DFT results

When monoclinic Ga2O3 is calculated with LDA, the computed direct band gap is 1.799 eV. In experiments on it, the smallest direct gap is 4.76 eV (β, monoclinic). We ran PBEsol on a (110) slab of CsCl-type CsI (film 15.9 angstroms in thickness) and found that its computed direct band gap is 3.472 eV. Experiment gives bulk CsI (B2 (CsCl-type), Pm-3m) a band gap of 6.3 eV. When a (110) slab of chalcopyrite CuInSe2 (space group I-42d) (film 8.3 angstroms in thickness) is calculated with PBE+D3(BJ), the computed direct band gap is 0.614 eV. When bulk CuInSe2 (I-42d) is measured, the band gap is 1.04 eV (298 K). When a two-dimensional crystal of tetragonal BiOCl (space group P4/nmm) (3-layer slab) is calculated with r2SCAN+D4, the computed direct band gap is 3.536 eV. As measured, bulk BiOCl (P4/nmm) has a smallest direct gap of 3.5 eV (298 K, optical absorption). We ran HSE06@PBE on a two-dimensional crystal of rhombohedral BiSbSe2Te (space group R3m) (1-layer slab) and found that its computed direct band gap is 1.576 eV. Experimentally, bulk BiSbSe2Te (alloy, R-3m) has a band gap of 0.26 eV (5 K, onset of infrared transmittance). We ran HSE06@PBE on a (110) slab of 3C-SiC (hydrogen-terminated film, 12.4 Å thick) and found that its computed direct band gap is 2.769 eV. In experiments on bulk SiC (3C, F-43m), the smallest direct gap is 6.0 eV (298 K). We ran HSE06@PBE on monoclinic Pb6SSe5 (space group C2/m) and found that its computed direct band gap is 0.801 eV. When a (11-20) slab of rhombohedral GaAlAsSb (space group R3m) (film 8.5 angstroms in thickness) is calculated with HSE06, the computed direct band gap is 1.582 eV. We ran HSE06@PBE on orthorhombic Ga3Al2Sb5 (space group Imm2) and found that its computed direct band gap is 1.174 eV. Experiment gives Al0.4Ga0.6Sb (alloy, F-43m) a band gap of 1.16 eV (300 K, cast ingot, p-type 8.6e17 to 2.8e18 cm-3, optical). When β-Ge3N4 is calculated with HSE06+D3(BJ), the computed direct band gap is 3.228 eV. We ran PBEsol on the (010) surface of Cd2ZnS2Se (space group Imm2) (18.2 Å film) and found that its computed direct band gap is 1.255 eV. When a (11-20) slab of wurtzite MgTe (film 13.7 angstroms in thickness) is calculated with PBE0@PBE, the computed direct band gap is 4.077 eV. In the lab, bulk MgTe (β, wurtzite, P63mc) shows a band gap of 3.49 eV (direct).